Simulation summary

In experiments on Lu (P63/mmc), the volume is 29.50 Å³/atom (diffraction). With r²SCAN+rVV10, we obtain for Lu (P63/mmc) an atomic volume of 29 Å3/atom.
As measured, GeS (Pnma) has a cohesive energy of 715 kJ/mol (heats of formation). As measured, GeS (amorphous) has a density of 3.31 g/cm³. With r2SCAN meta-GGA, we obtain for rock-salt germanium monosulfide a theoretical density of 4.43 g/cm^3, an atomization energy per atom of 3.54 eV/atom and a Fermi-level density of states of 0.003 per eV per atom.
With r2SCAN meta-GGA, we obtain for the (0 0 1) surface of orthorhombic Ta2MgN4 (Cmcm) a surface formation energy of 1.5 J/m^2.
With HSE06 hybrid DFT, we obtain for orthorhombic SnIn2O5 (Cmcm) a calculated direct band gap of 3.09 eV, a calculated band-gap energy (incl. SOC) of 2.98 eV, a theoretical density of 6.32 g/cm^3 and an energy relative to competing phases of 42 meV atom⁻¹.
Calculations on the (101) surface of LiTi4N5 (C2/m) with the study of adsorption in BEEF-vdW (on RPBE's structures) yield a BEEF-vdW ensemble spread of the O* binding energy of 0.37 eV.
Calculations on triclinic TiBa4N4 (P-1) with r2SCAN meta-GGA yield an atomic volume of 21 Å3/atom.
Calculations on orthorhombic Sn3Hg5Ba2 (Ibam) with r²SCAN+rVV10 yield a crystal elongation from the Wulff construction of 1.01, a flatness of the Wulff polyhedron of 1.07, a mean specific surface energy of the Wulff polyhedron of 0.656 J/m^2, an energy of formation of a 5 nm nanocrystal of -0.329 eV/atom and a sphericity (Wulff construction) of 0.95.
Measurements on MnAl2O4 (Fd-3m) find an ordered moment of 3.91 μB (cubic, for Mn, 4.2 K). With r2SCAN meta-GGA, we obtain for manganese aluminate spinel a largest site-resolved magnetic moment of 3.95 Bohr magnetons, a magnetic polarization J of 0.00 T and an energy of the lowest non-ferromagnetic order relative to the ferromagnetic state of -40 meV per magnetic atom.
Calculations on the (1 0 1) surface of tetragonal ordered Hf0.875Zr0.125O2 (I-4m2) with r2SCAN meta-GGA (remark: about 0.6 eV more on a face of like energy) yield an electron affinity χ from a semilocal functional of 2.48 eV and an ionization energy (IE) calculated with a semilocal XC functional of 7.58 eV.
Calculations on the (0 0 1) surface of triclinic SnIn8Zn7P8S8 (P1) with r2SCAN meta-GGA yield a surface formation energy of 0.7 J/m^2.
Calculations on the (1 1 0) surface of half-Heusler BiCoZr (nonmagnetic calculation) with r²SCAN+rVV10 yield an ionization potential (IP) of 4.1 eV.
With HSE06 hybrid DFT, we obtain for orthorhombic potassium rhodanide a magnetization M of 0.0 μB per atom.
With r²SCAN+U, we obtain for α′-V2NaO5 a magnetization M of 0.0 μB per atom.
With r2SCAN meta-GGA, we obtain for the (10-12) surface of hexagonal NbTiB4 (P6/mmm) an Ead (intact NH3, r2SCAN) of -0.97 eV.
Calculations on the (1 1 0) surface of tetragonal Pt3YGe (P4mm) with r²SCAN+rVV10 yield a vacuum work function of 4.3 eV.
Calculations on Sc4C2As (Cmcm) with DFT (PBEsol) (remark: the magnetic order is undecided) yield a magnetization M of 0.1 μB per atom.
Calculations on the (211) surface of Be8Cd7ZnSn16P32 (P-4) with r2SCAN meta-GGA (remark: may be polar) yield a surface formation energy of 0.9 J/m^2.
Calculations on the (0 0 1) surface of orthorhombic AlFe3Mn4 (Immm) with r2SCAN meta-GGA yield a meta-GGA (r2SCAN) adsorption energy for *F of -1.591 eV.
With r²SCAN+D4, we obtain for the (0 0 1) surface of orthorhombic Ta2CuS4 (Pnma) a vacuum work function of 4.5 eV.
Calculations on hexagonal Nb2Ba4O9 (P63/m) with r2SCAN meta-GGA yield an electron polaron level depth (E_CBM − ε_pol) of 1.81 eV, an EST (electron) of 0.71 eV and a self-trapping energy EST of an electron polaron on a metal or metalloid atom of 0.71 eV.
With HSEsol, we obtain for tetragonal Al2CuAgTe4 (I-4) a magnetization M of 0.0 μB per atom.
With r²SCAN+rVV10, we obtain for cubic AcSb (Fm-3m) a γ_(111) for the most stable termination of 1.353 J/m^2.
With r2SCAN meta-GGA, we obtain for Hf15SnO32 (P1) a modulus of elasticity in shear of 98 GPa and a Young's modulus of elasticity of 254 GPa.
With r2SCAN meta-GGA, we obtain for TbP (Fm-3m) (remark: 4f moments left out) a magnetization M of 0.0 μB per atom.
With the study of a defect in HSE06 (with r²SCAN's lattice and size correction), we obtain for a Co-for-Cd substitution in tetragonal ordered CdSn0.5Si0.5P2 (I-4) a defect acceptor charge transition level (CTL) relative to EV from the HSE06 hybrid functional of 1.62 eV and a HSE06 energy separation between the deepest defect level and the nearest band edge of 0.33 eV.
Calculations on triclinic In3CuSe5 (P1) with r²SCANh yield an atomic volume of 27 Å3/atom.
With r²SCAN+rVV10, we obtain for the (0001) surface of Sc3RhO6 (R-3) an electron affinity χ from a semilocal functional of 2.62 eV and an ionization energy (IE) calculated with a semilocal XC functional of 4.90 eV.
Calculations on monoclinic CsMnS3C3N3 (P21/c) with HSE06 hybrid DFT yield a calculated direct band gap of 4.19 eV and a calculated band-gap energy (incl. SOC) of 4.17 eV.
With r²SCANh, we obtain for triclinic Bi15O24B (P1) an atomic volume of 18 Å3/atom.
Calculations on the (1 0 0) surface of tetragonal PtFe4 (I4/m) with r2SCAN meta-GGA yield a surface formation energy of 2.2 J/m^2.
Calculations on rhombohedral zirconium monoboride (R-3m) with r2SCAN meta-GGA yield a modulus of elasticity in shear of 92 GPa and a Young's modulus of elasticity of 231 GPa.
Calculations on monoclinic Mo2InCuO8 (C2/c) (carriers: electrons) with HSE06 with spin-orbit coupling where it matters, at 300 K yield a m*_DOS,e (HSE06) of 3.09 m₀.